Calculated properties

crystal & symmetry & case & functional & remark & result & experimental value \\
\hline
FeC4O4 & Ibam, no. 72 & fixed RuC4O4 cell & rVV10 & - & lowest optical phonon frequency at Γ (imaginary shown as negative) 23.70 cm⁻¹ & - \\
AgAuN4Te2 & P-1, no. 2 & uniaxial strain ∥ [010]: +0.75% & r2SCAN+D3(BJ) & - & lowest optical phonon frequency at Γ (imaginary shown as negative) 38.64 cm⁻¹ & - \\
Zn4SiGeO8 & F-43m, no. 216 & - & PET-MAD-S 1.6 (machine-learned potential) & - & lowest optical phonon frequency at Γ (imaginary shown as negative) 94.30 cm⁻¹; mean phonon thermal conductivity κph at a temperature of 300 K 8.428 W/mK; lattice thermal conductivity (κxx + κyy + κzz)/3 at 300 K with one isotope per element 8.571 W/mK & - \\
Ba2LiMgAu4Zn4 & C2/m, no. 12 & - & r2SCAN & - & lowest optical phonon frequency at Γ (imaginary shown as negative) 40.44 cm⁻¹ & - \\
Ga7NAs6 & R3m, no. 160 & - & PET-OMat-S (machine-learned potential) & - & lowest optical phonon frequency at Γ (imaginary shown as negative) 31.60 cm⁻¹ & - \\
AuInS2 & R-3m & - & PET-OMAD-S (machine-learned potential) & - & lowest optical phonon frequency at Γ (imaginary shown as negative) 64.39 cm⁻¹ & - \\
CuCoPd2As2 & P-4m2 & - & PET-OMat-S (machine-learned potential) & - & lowest optical phonon frequency at Γ (imaginary shown as negative) 55.10 cm⁻¹ & - \\
Cu2Ga2STe3 & C2 & +2% biaxial strain in the (001) plane, other dimensions held & PET-MAD-S 1.6 (machine-learned potential) & - & lowest optical phonon frequency at Γ (imaginary shown as negative) 63.52 cm⁻¹ & - \\
potassium lanthanum barium fluoride KLaBaF6 & P3, no. 143 & - & PBEsol+D3(BJ) & doubtful & lowest optical phonon frequency at Γ (imaginary shown as negative) 40.28 cm⁻¹ & - \\
W-Ru-Cu compound WRuCu2 & I4/mmm, no. 139 & - & MACE-MPA-0 (machine-learned potential) & - & lowest optical phonon frequency at Γ (imaginary shown as negative) 117.9 cm⁻¹ & - \\
3R-WS2 & R3m, no. 160 & - & r2SCAN+D3(BJ) & - & lowest optical phonon frequency at Γ (imaginary shown as negative) 299.8 cm⁻¹; mean phonon thermal conductivity κph at a temperature of 300 K 131.8 W/mK; κL perpendicular to c at 300 K 196.1 W/mK; lattice contribution to the c-axis thermal conductivity at 300 K 3.424 W/mK; lattice thermal conductivity (κxx + κyy + κzz)/3 at 300 K with one isotope per element 182.4 W/mK & WS2 (P63/mmc): thermal conductivity = 53 W/(m K) (bilayer), thermal conductivity = 124 W/(m K) (in the basal plane, 295 K), thermal conductivity = 1.7 W/(m K) (along c, 295 K) \\
calcium silver copper silicide CaAgCuSi2 & I-4m2, no. 119 & at 6 gigapascals & r2SCAN & - & lowest optical phonon frequency at Γ (imaginary shown as negative) 119.5 cm⁻¹ & - \\